At the r²SCAN+U+rVV10 level, TiCsI3 (C2/c, monoclinic) shows an ω_max of 213 cm^-1, a highest long-wavelength LO phonon frequency ω_LO of 212 cm^-1, a mean phonon frequency of 86 cm^-1, a Debye temperature from the mean phonon frequency of 165 K, a largest phonon DOS gap of 49 cm^-1 and a zero-point energy (ZPE) of 16.0 meV atom⁻¹.

At the DFT (r2SCAN) level, AgCO2 (P21/c) shows an ω_max of 1664 cm^-1, a highest long-wavelength LO phonon frequency ω_LO of 1664 cm^-1, a mean phonon frequency of 507 cm^-1, a Debye temperature from the mean phonon frequency of 972 K, a largest phonon DOS gap of 422 cm^-1 and a zero-point energy (ZPE) of 94.3 meV atom⁻¹.

At the DFT (r2SCAN) level, Mg2Si2As3P (C2, monoclinic) shows an ω_max of 475 cm^-1, a highest long-wavelength LO phonon frequency ω_LO of 475 cm^-1, a mean phonon frequency of 245 cm^-1, a Debye temperature from the mean phonon frequency of 470 K, a largest phonon DOS gap of 27 cm^-1 and a zero-point energy (ZPE) of 45.6 meV atom⁻¹.

At the DFT (r2SCAN) level, WZrMgO6 (P4_2nm, tetragonal) shows an ω_max of 877 cm^-1, a mean phonon frequency of 378 cm^-1, a Debye temperature from the mean phonon frequency of 725 K, a largest phonon DOS gap of 68 cm^-1, a zero-point energy (ZPE) of 70.3 meV atom⁻¹ and a constant-volume specific heat capacity at 298 K of 0.424 kJ/(kg K).

At the DFT (r2SCAN) level, CuTh2P3O12 (C2/c, monoclinic) shows an ω_max of 1241 cm^-1, a highest long-wavelength LO phonon frequency ω_LO of 1241 cm^-1, a mean phonon frequency of 459 cm^-1, a Debye temperature from the mean phonon frequency of 880 K, a largest phonon DOS gap of 223 cm^-1 and a zero-point energy (ZPE) of 85.3 meV atom⁻¹.

At the DFT (r2SCAN) level, MoB3 (R-3m) shows an ω_max of 972 cm^-1, a mean phonon frequency of 553 cm^-1, a Debye temperature from the mean phonon frequency of 1062 K, a largest phonon DOS gap of 87 cm^-1, a zero-point energy (ZPE) of 102.9 meV atom⁻¹ and a constant-volume specific heat capacity at 298 K of 0.451 kJ/(kg K).

According to DFT (r2SCAN), IrTiScO6 (P-31c, trigonal) (remark: has imaginary modes; may be too low, without LO-TO splitting) has an ω_max of 722 cm^-1.

According to DFT (r2SCAN), Ga2BaB2O7 (Cmcm, orthorhombic) has an ω_max of 1443 cm^-1, a highest long-wavelength LO phonon frequency ω_LO of 1443 cm^-1, a mean phonon frequency of 493 cm^-1, a Debye temperature from the mean phonon frequency of 946 K, a largest phonon DOS gap of 186 cm^-1 and a zero-point energy (ZPE) of 91.7 meV atom⁻¹.

At the r²SCAN+U level, ferric phosphate-II shows an ω_max of 1170 cm^-1, a highest long-wavelength LO phonon frequency ω_LO of 1167 cm^-1, a mean phonon frequency of 493 cm^-1, a Debye temperature from the mean phonon frequency of 947 K, a largest phonon DOS gap of 217 cm^-1 and a zero-point energy (ZPE) of 91.8 meV atom⁻¹.

At the DFT (r2SCAN) level, pyrite-type silicon diphosphide shows an ω_max of 498 cm^-1, a mean phonon frequency of 313 cm^-1, a Debye temperature from the mean phonon frequency of 601 K, a largest phonon DOS gap of 59 cm^-1, a zero-point energy (ZPE) of 58.2 meV atom⁻¹ and a constant-volume specific heat capacity at 298 K of 0.682 kJ/(kg K).

At the DFT (r2SCAN) level, MoP (molybdenum phosphide) (I4_1md, tetragonal) shows an ω_max of 440 cm^-1, a mean phonon frequency of 276 cm^-1, a Debye temperature from the mean phonon frequency of 529 K, a largest phonon DOS gap of 63 cm^-1, a zero-point energy (ZPE) of 51.3 meV atom⁻¹ and a constant-volume specific heat capacity at 298 K of 0.335 kJ/(kg K). Experimentally, MoP (hexagonal WC-type, P-6m2) has a Debye temperature of 573 K (single crystal, calorimetric, specific heat).

At the r²SCAN+U level, CaCr2O4 (Pmmn) shows an ω_max of 693 cm^-1, a highest long-wavelength LO phonon frequency ω_LO of 688 cm^-1, a mean phonon frequency of 393 cm^-1, a Debye temperature from the mean phonon frequency of 754 K, a largest phonon DOS gap of 0 cm^-1 and a zero-point energy (ZPE) of 73.1 meV atom⁻¹.